Within DFT-PBEsol, Ni₄GeSi₃ (R3) is found to have a DOS within ~0.2 eV of EF of 0.359 states/eV per atom, a modulus of rigidity (Hill average) of 47.64 GPa, a Hill-averaged Young's modulus of 131.6 GPa, an elastic modulus C11 of 271.3 GPa, an elastic modulus C12 of 145.7 GPa and an elastic modulus C13 of 141.9 GPa. Within DFT-PBE, WSiC₂ (P6₃mc) is found to have a DOS within ~0.2 eV of EF of 0.347 states/eV per atom. β-molybdenum diboride (R3̄m) (+1.5% (0001) biaxial strain, out-of-plane dimension fixed) was studied in DFT-r2SCAN, where its DOS within ~0.2 eV of EF equals 0.303 states/eV per atom, its direction-averaged ωp equals 6.078 eV, its ħω_p,ab equals 5.395 eV, its c-axis Drude plasma frequency equals 7.254 eV, its mean ρ0 × λ over crystal directions equals 9.286 10⁻¹⁶ Ω m² and its product of resistivity and electron mean free path in the ab plane equals 10.98 10⁻¹⁶ Ω m². Within DFT-PBE, TiWC2 (P-6m2) is found to have a DOS within ~0.2 eV of EF of 0.502 states/eV per atom. AuCuPd₂ (P3m1) was studied in DFT (LDA), where its DOS within ~0.2 eV of EF equals 0.715 states/eV per atom and its ⟨vF⟩ equals 4.348 10⁵ m/s. Within DFT-PBE, InGaSb₂ (C222) is found to have a DOS within ~0.2 eV of EF of 0.395 states/eV per atom and a ⟨vF⟩ of 10.58 10⁵ m/s. Within DFT-r2SCAN, AlB2-type yttrium diboride (P6/mmm) (under biaxial strain of -1.2% in the (0001) plane) is found to have a DOS within ~0.2 eV of EF of 0.291 states/eV per atom, a ⟨vF⟩ of 6.579 10⁵ m/s, a direction-averaged ωp of 5.328 eV, a ħω_p,ab of 5.558 eV, a c-axis Drude plasma frequency of 4.836 eV and a mean ρ0 × λ over crystal directions of 11.71 10⁻¹⁶ Ω m². Within WC, Zr2Ni (I4/mcm) is found to have a DOS within ~0.2 eV of EF of 1.027 states/eV per atom. Within DFT-PBEsol, NbSiC₂ (P6₃mc) is found to have a DOS within ~0.2 eV of EF of 0.430 states/eV per atom, a modulus of rigidity (Hill average) of 81.42 GPa, a Hill-averaged Young's modulus of 215.1 GPa, an elastic modulus C11 of 360.6 GPa, an elastic modulus C12 of 117.3 GPa and an elastic modulus C13 of 113.8 GPa. Within DFT-r2SCAN, LuPO₃ (R3̄c) (same cell size and shape as LuBO₃) is found to have a DOS within ~0.2 eV of EF of 0.637 states/eV per atom. Within DFT-PBE, barium metaplumbate (BaPbO₃) (R3m) is found to have a DOS within ~0.2 eV of EF of 0.122 states/eV per atom. body-centered cubic rubidium (+2.4% (111) biaxial strain, out-of-plane dimension fixed) was studied in DFT-PBE, where its DOS within ~0.2 eV of EF equals 0.899 states/eV per atom, its ⟨vF⟩ equals 7.358 10⁵ m/s, its direction-averaged ωp equals 3.739 eV, its ħω_p,ab equals 3.739 eV, its c-axis Drude plasma frequency equals 3.738 eV and its mean ρ0 × λ over crystal directions equals 25.69 10⁻¹⁶ Ω m². When unstrained Rb (Im-3m) is measured, the plasma energy is 3.65 eV (from optical plasma edge, core polarisation neglected). Within DFT-PBEsol, rock-salt TaC (Fm-3m) (at 5 GPa) is found to have a DOS within ~0.2 eV of EF of 0.307 states/eV per atom, a ⟨vF⟩ of 9.744 10⁵ m/s, a direction-averaged ωp of 8.369 eV and a mean ρ0 × λ over crystal directions of 6.898 10⁻¹⁶ Ω m². As measured, TaC (Fm-3m) at ambient pressure has a plasma energy of 7.9 eV (fit to optical phase data). Within PBE+SOC, rock-salt niobium carbide (Fm3̄m) (under biaxial strain of +1.6% in the (001) plane) is found to have a DOS within ~0.2 eV of EF of 0.372 states/eV per atom and a ⟨vF⟩ of 7.923 10⁵ m/s. B11 ZrAg (P4/nmm) (at 9 GPa) was studied in DFT-r2SCAN, where its DOS within ~0.2 eV of EF equals 0.503 states/eV per atom, its ⟨vF⟩ equals 5.414 10⁵ m/s, its direction-averaged ωp equals 4.779 eV, its ħω_p,ab equals 4.914 eV, its c-axis Drude plasma frequency equals 4.498 eV and its mean ρ0 × λ over crystal directions equals 12.60 10⁻¹⁶ Ω m². SnGe (F-43m) was studied in DFT-PBE, where its DOS within ~0.2 eV of EF equals 0.056 states/eV per atom. Heusler TiNi2Ga (Fm-3m) was studied in DFT-r2SCAN, where its DOS within ~0.2 eV of EF equals 0.785 states/eV per atom and its ⟨vF⟩ equals 3.033 10⁵ m/s. CsCl-type AgMg (+4.5% (001) biaxial strain, out-of-plane dimension fixed) was studied in PBE+D3(BJ), where its DOS within ~0.2 eV of EF equals 0.288 states/eV per atom, its ⟨vF⟩ equals 12.50 10⁵ m/s, its direction-averaged ωp equals 8.331 eV, its ħω_p,ab equals 8.345 eV, its c-axis Drude plasma frequency equals 8.301 eV and its mean ρ0 × λ over crystal directions equals 9.430 10⁻¹⁶ Ω m². Within DFT-PBEsol, Mo (Im-3m) is found to have a DOS within ~0.2 eV of EF of 0.621 states/eV per atom, a ⟨vF⟩ of 8.056 10⁵ m/s, a direction-averaged ωp of 8.838 eV and a mean ρ0 × λ over crystal directions of 5.861 10⁻¹⁶ Ω m². Experiment gives Mo (Im-3m) a plasma energy of 7.5 eV. Experiment gives Mo (Im-3m) a product of resistivity and mean free path of 7.7 10⁻¹⁶ Ω m² (film, 295 K, by Fuchs' model, Fuchs-Sondheimer fit of resistivity against thickness). Al₂AgTi (P6̄m2) was studied in WC, where its DOS within ~0.2 eV of EF equals 0.462 states/eV per atom and its ⟨vF⟩ equals 3.938 10⁵ m/s. Within DFT-r2SCAN, MoSi2-type PdTi₂ (I4/mmm) (under biaxial strain of +1.5% in the (001) plane) is found to have a DOS within ~0.2 eV of EF of 0.578 states/eV per atom, a ⟨vF⟩ of 4.506 10⁵ m/s, a direction-averaged ωp of 4.536 eV, a ħω_p,ab of 4.881 eV, a c-axis Drude plasma frequency of 3.752 eV and a mean ρ0 × λ over crystal directions of 11.50 10⁻¹⁶ Ω m². NiAs-type scandium monotelluride (-1.2% strain applied along the [0001] axis) was studied in DFT-PBE, where its DOS within ~0.2 eV of EF equals 0.796 states/eV per atom, its ⟨vF⟩ equals 3.319 10⁵ m/s, its energy difference ΔE with respect to the unstrained lattice equals 0.434 meV/atom and its uniaxial normal stress (compression negative) equals -0.503 GPa. HfNb₂CN₂ (I4/mmm) was studied in DFT-PBEsol, where its DOS within ~0.2 eV of EF equals 0.398 states/eV per atom, its direction-averaged ωp equals 8.305 eV, its ħω_p,ab equals 8.468 eV, its c-axis Drude plasma frequency equals 7.969 eV, its mean ρ0 × λ over crystal directions equals 6.169 10⁻¹⁶ Ω m² and its product of resistivity and electron mean free path in the ab plane equals 6.011 10⁻¹⁶ Ω m². rock-salt zirconium nitride (Fm3̄m) (at 10 gigapascals) was studied in RPBE, where its DOS within ~0.2 eV of EF equals 0.324 states/eV per atom and its ⟨vF⟩ equals 10.49 10⁵ m/s.